{"compound": "Ruddlesden-Popper Ba2PbO4", "method": "GGA-PBEsol", "lattice constant a [Å]": 4.326, "lattice constant c [Å]": 13.18, "density [g/cm³]": 7.348, "mean distance to the nearest neighbour [Å]": 2.268, "measured": "a = 4.296, c = 13.3 Å (K2NiF4 type), density 7.34 g/cm³ (tetragonal)"}
{"compound": "HfTi4Se10", "space_group": "P-3m1", "system": "(0001) biaxial strain, ε = -2.4%", "method": "PBE+D3(BJ)", "lattice constant a [Å]": 3.449, "lattice constant c [Å]": 29.75, "density [g/cm³]": 6.283, "mean distance to the nearest neighbour [Å]": 2.552, "shortest distance from Se to its first shell of neighbours [Å]": 2.534, "longest distance from Se to its first shell of neighbours [Å]": 2.623}
{"compound": "Pb5STe4", "space_group": "I4/mmm", "system": "at 1.5 GPa", "method": "GGA-PBE", "lattice constant a [Å]": 4.529, "lattice constant c [Å]": 31.89, "density [g/cm³]": 8.015, "mean distance to the nearest neighbour [Å]": 3.123}
{"compound": "Er2Fe12P7", "space_group": "P-6", "method": "GGA-PBE", "lattice constant a [Å]": 8.933, "lattice constant c [Å]": 3.630}
{"compound": "Sr2HfSnO6", "space_group": "P4/m", "system": "at 8 GPa", "method": "GGA-PBEsol", "lattice constant a [Å]": 5.592, "lattice constant c [Å]": 4.092, "density [g/cm³]": 7.375, "mean distance to the nearest neighbour [Å]": 2.134, "shortest distance from Sr to its first shell of neighbours [Å]": 2.554, "longest distance from Sr to its first shell of neighbours [Å]": 2.796}
{"compound": "Co5Ni", "space_group": "P2/m", "method": "GGA-PBEsol", "lattice constant a [Å]": 4.252, "lattice constant b [Å]": 2.442, "lattice constant c [Å]": 5.995, "density [g/cm³]": 9.427, "mean distance to the nearest neighbour [Å]": 2.435, "β of the conventional cell [°]": 90.26}
{"compound": "Cu3In", "space_group": "P-3m1", "system": "at 2 GPa", "method": "LDA", "lattice constant a [Å]": 2.769, "lattice constant c [Å]": 8.111, "density [g/cm³]": 9.415, "mean distance to the nearest neighbour [Å]": 2.513}
{"compound": "Nb2CAs MAX phase", "space_group": "P63/mmc", "method": "r²SCAN", "lattice constant a [Å]": 3.345, "lattice constant c [Å]": 11.87, "density [g/cm³]": 7.875, "mean distance to the nearest neighbour [Å]": 2.342, "shortest distance from As to its first shell of neighbours [Å]": 2.674, "longest distance from As to its first shell of neighbours [Å]": 2.674, "measured": "a = 3.324 Å (powder, X-ray diffraction), density 8.05 g/cm³"}
{"compound": "WMo2ReS8", "space_group": "P-6m2", "system": "(0001) biaxial strain, ε = +1.2%", "method": "PBE+D3(BJ)", "lattice constant a [Å]": 3.184, "lattice constant c [Å]": 23.88, "density [g/cm³]": 6.481, "mean distance to the nearest neighbour [Å]": 2.406, "shortest distance from Mo to its first shell of neighbours [Å]": 2.408, "longest distance from Mo to its first shell of neighbours [Å]": 2.409}
{"compound": "GaAlN2", "space_group": "P3m1", "system": "(0001) biaxial strain, ε = +1.6%", "method": "GGA-PBEsol", "lattice constant a [Å]": 3.197, "lattice constant c [Å]": 10.10, "density [g/cm³]": 4.635, "mean distance to the nearest neighbour [Å]": 1.923, "shortest distance from Al to its first shell of neighbours [Å]": 1.901, "longest distance from Al to its first shell of neighbours [Å]": 1.929}
{"compound": "SnGe", "space_group": "F222", "method": "r²SCAN", "lattice constant a [Å]": 3.061, "lattice constant b [Å]": 7.704, "lattice constant c [Å]": 23.60, "density [g/cm³]": 6.850, "mean distance to the nearest neighbour [Å]": 2.801, "shortest distance from Sn to another atom [Å]": 2.853}
{"compound": "HfTi3O8", "space_group": "Cmmm", "system": "+1% [100] uniaxial strain", "method": "GGA-PBE", "lattice constant a [Å]": 6.688, "lattice constant b [Å]": 6.672, "lattice constant c [Å]": 6.056, "density [g/cm³]": 5.531, "mean distance to the nearest neighbour [Å]": 1.975, "shortest distance from Ti to its first shell of neighbours [Å]": 1.958}